Computed values

| Compound | Symmetry | Method | Remark | Average volume per atom [A^3/atom] | lab value |
|---|---|---|---|---|---|
| rock-salt AlP | Fm-3m | DFT (PBE) | - | 16.4 | - |
| D019 Fe$_3$Ge | P6$_3$/mmc, hexagonal | DFT (PBEsol) | - | 11.6 | volume = 12.21 Å³/atom (diffraction) |
| AsCs$_2$PZr | Immm, orthorhombic | DFT (PBE) | - | 41.6 | - |
| cubic aluminium nitride | F$\bar{4}$3m, cubic | DFT (r2SCAN) | - | 10.4 | AlN (P63mc): volume = 10.43 Å³/atom (diffraction) |
| Ag$_2$Pd | C2/m, monoclinic | SevenNet-0 (machine-learned potential) | - | 17.1 | - |
| elemental iron | Fm$\bar{3}$m, cubic | DFT (PBEsol) | doubtful | 9.8 | Fe (Im-3m): volume = 11.76 Å³/atom (298 K, diffraction) |
| WHfMo2Se8 | Pmm2 | PBE+D3(BJ) | - | 20.6 | - |
| vacancy-ordered double perovskite caesium hafnium chloride | - | SevenNet-l3i5 (machine-learned potential) | - | 34.5 | - |
| MnP-type nickel monosilicide | - | DFT (PBE) | - | 12.2 | volume = 12.09 Å³/atom (diffraction) |
| hcp elemental lead | - | DFT (PBE) | - | 31.9 | volume = 29.31 Å³/atom (diffraction) |
| As$_3$FeMn$_3$Ru$_2$ | Amm2, orthorhombic | DFT (PBE) | - | 14.3 | - |
| Ge$_2$O$_8$SiZr | Pmmm, orthorhombic | SevenNet-0 (machine-learned potential) | - | 10.3 | - |
| cobalt monohydride | Fm$\bar{3}$m, cubic | DFT (PBEsol) | - | 6.1 | - |
| Ge$_8$Si$_3$Sn$_3$ | Cm, monoclinic | GFN1-xTB (tight binding) | - | 25.2 | - |
| GeLu2TiO6 | R3 | MACE-MPA-0 (machine-learned potential) | - | 13.2 | - |
| Co$_2$GeSi | P2$_1$, monoclinic | PET-OMat-S (machine-learned potential) | - | 11.7 | - |
| Al$_2$GaP$_3$ | P3m1, trigonal | DFT (PBE) | - | 20.9 | - |
| indium monoantimonide | - | MACE-MPA-0 (machine-learned potential) | - | 36.1 | volume = 33.85 Å³/atom (diffraction) |
| GeSc$_2$Te$_4$ | I$\bar{4}$m2, tetragonal | DFT (PBE) | - | 29.2 | - |
| orthorhombic dinickel silicide | - | DFT (PBEsol) | - | 10.6 | volume = 10.87 Å³/atom (diffraction) |
| Cr$_4$Mo$_3$N$_8$W | P$\bar{3}$m1, trigonal | DFT (PBEsol) | doubtful | 8.9 | - |
| Ag$_3$F$_8$H$_4$Li | R$\bar{3}$m, rhombohedral | DFT (PBEsol) | - | 12.4 | - |
| Nb2Mn | P-3m1 | DFT (PBE) | - | 15.6 | - |
| CaPd2Si2 | Fmmm | DFT (PBEsol) | - | 17.1 | - |